Simulation summary

1. beta-diniobium carbide, pressurized to 6 GPa: DFT (PBEsol) atomic volume 13.4 A^3/atom
2. Hf2PdN (hafnium palladium nitride) (space group Cmcm, #63): DFT (PBEsol) atomic volume 14.7 A^3/atom
3. LaMoN3 (lanthanum molybdenum nitride) (space group P21/m, #11), biaxially strained by -2% in the (001) plane: GAM atomic volume 17.0 A^3/atom
4. zirconium triselenide (space group Cmcm, #63), pressurized to 2 GPa: GFN1-xTB (tight binding) atomic volume 20.7 A^3/atom [measured: ZrSe3 (P21/m) at ambient pressure: volume 23.89 Å³/atom (diffraction)]
5. indium(I) bromide (space group Cmcm, #63), biaxially strained by -3% in the (010) plane: DFT (PBEsol) atomic volume 29.0 A^3/atom [measured: unstrained InBr (Cmcm): volume 32.67 Å³/atom (diffraction)]
6. NiCo2Ge2 (nickel cobalt germanide) (space group P4/mbm, #127), pressurized to 10 GPa: DFT (PBEsol) atomic volume 11.3 A^3/atom
7. Al7P4Sb3 (space group R3), -2% biaxial strain in the (11-20) plane: r2SCAN meta-GGA atomic volume 23.3 A^3/atom
8. ordered CdS0.5Se0.25Te0.25 (space group R3m, #160): DFT (PBEsol) atomic volume 22.2 A^3/atom
9. Ga2S2Te (space group R-3m), -2% biaxial strain in the (0001) plane: r2SCAN+D3(BJ) atomic volume 20.9 A^3/atom
10. Ta2SnTe4 (tantalum tin telluride) (space group Imm2, #44): DFT (PBEsol) atomic volume 27.3 A^3/atom
11. MnPt7 intermetallic (space group Cmmm, #65), biaxially strained by +0.75% in the (001) plane: SevenNet-l3i5 (machine-learned potential) atomic volume 15.4 A^3/atom
12. rock-salt tin selenide (space group Fm-3m, #225), biaxially strained by +1.5% in the (111) plane: CHGNet 0.3.0 (machine-learned potential) atomic volume 27.8 A^3/atom [measured: unstrained SnSe (Fm-3m): volume 27.27 Å³/atom (diffraction)]
13. arsenic monosulfide (space group C2/c, #15): CHGNet 0.3.0+D3(BJ) (machine-learned potential) (remark: doubtful: it relaxed to a cell whose proportions differ from the given one's by over 8%) atomic volume 21.5 A^3/atom [measured: volume 25.21 Å³/atom (diffraction)]
14. CoCuAg intermetallic (space group I4mm, #107), pressurized to 8 GPa: N12 atomic volume 12.5 A^3/atom
15. Pt7Al intermetallic (space group Fm-3m, #225), pressurized to 6 GPa: MEAM (force field) atomic volume 14.5 A^3/atom
16. TiPt2Al intermetallic (space group P4/mmm, #123): rev-vdW-DF2 atomic volume 14.8 A^3/atom